At the PET-OMat-S (machine-learned potential) level, ordered Mg0.2Cd0.2Zn0.6S (space group No. 160) shows a formation energy of -0.88 eV atom⁻¹.

According to PET-OMat-S (machine-learned potential), Cu2Al3 (space group No. 164) has a cell volume per atom of 14.9 Å³ per atom.

As measured, unstrained BN (P63/mmc) has a = 2.504, c = 6.66 Å. As measured, unstrained BN (graphite-like, P63/mmc) has a density of 2.25 g/cm³ (crystal specific gravity). At the rev-vdW-DF2 level, h-boron nitride (space group No. 194) (uniaxial strain ∥ [1-100]: +1%) shows a lattice constant a of 2.527 Å, a c lattice constant of 6.551 Å, a calculated density of 2.288 g/cm³, an average nearest-neighbor distance ⟨dNN⟩ of 1.452 Å, a min. B–1NN distance of 1.452 Å and a maximum distance from B to its first-shell neighbors of 1.460 Å.

At the MACE-MPA-0 (machine-learned potential) level, FeIn2 (space group No. 69) shows a formation energy of 0.10 eV atom⁻¹.